Simulation summary

formula & space group & method & remark & magnetic moment per atom [μB per atom] & expt. \\
\hline
B2 LuIr & Pm-3m & PBE & - & 0.00 & - \\
ScHfNi2Pb2 & P-4m2, #115 & r2SCAN & - & 0.00 & - \\
TiTeS & P3m1, #156 & rev-vdW-DF2 & - & 0.00 & - \\
Ba5Ni3Ti2O15 & P-3m1, #164 & r2SCAN+U & - & 0.00 & - \\
Tl2Zn3O4 & C2/c, #15 & r2SCAN+rVV10 & - & 0.00 & - \\
TaGeSb & P4/nmm, #129 & r2SCAN & - & 0.00 & - \\
KMgSb & P4/nmm, #129 & r2SCAN+rVV10 & - & 0.00 & - \\
KHg2(SO3)Cl3 & Cmc21, #36 & HSE06+D3 & - & 0.00 & - \\
LiCaH3 & Pnma, #62 & r2SCAN & - & 0.00 & - \\
GaAlS3 & R-3m & r2SCAN+D4 & - & 0.00 & - \\
Ac2BiTe & Fd-3m & r2SCAN & - & 0.00 & - \\
AlTeI & R-3m, #166 & r2SCAN+rVV10 & - & 0.00 & - \\
Ba2FeCrO8 & P21/m & r2SCAN+U & - & 0.00 & - \\
Ni2Sc2O7 & Fd-3m, #227 & r2SCAN & - & 0.00 & - \\
K2HfF6 & P-3m1, #164 & r2SCAN & - & 0.00 & - \\
La2SbI2 & P-3m1 & vdW-DF-cx & - & 0.00 & - \\
AgCdSb2O7 & R3m, #160 & r2SCAN & the magnetic order is undecided & 0.05 & - \\
Na2BeH4 & P21/m, #11 & r2SCAN+rVV10 & - & 0.00 & - \\
RbAu2Ge2 & Cmcm, #63 & PBE & - & 0.00 & - \\
Pd4InAl3 & P21, #4 & r2SCAN & - & 0.00 & - \\
Pd8SbP & P-4, #81 & r2SCAN & - & 0.00 & - \\
Ca3BiBr3 & Pm-3m, #221 & r2SCAN+rVV10 & - & 0.00 & - \\
CsLaRh4As4 & P4mm, #99 & r2SCAN+rVV10 & the magnetic order is undecided & 0.06 & - \\
Gd2O2ClF & Amm2, #38 & r2SCAN & - & 0.00 & - \\
PtIn6Ga2O8 & Fm-3m, #225 & r2SCAN & - & 0.00 & - \\
Zn2ThSi4O12 & P4/nbm, #125 & r2SCAN & - & 0.00 & - \\
ErRuSi & Pnma & r2SCAN & 4f moments left out & 0.00 & saturation moment per atom = 2.1 μB (orthorhombic, 3 K, magnetization) \\
ZrNbN2 & R-3m & r2SCAN & - & 0.00 & - \\
BaAgBi & P4/nmm & r2SCAN+rVV10 & - & 0.00 & - \\
LaBi2SbO6 & P2/c, #13 & r2SCAN & - & 0.00 & - \\
As4TeSe5 & P21, #4 & r2SCAN+rVV10 & - & 0.00 & - \\
L10 CuAu & P4/mmm & PBE & - & 0.00 & - \\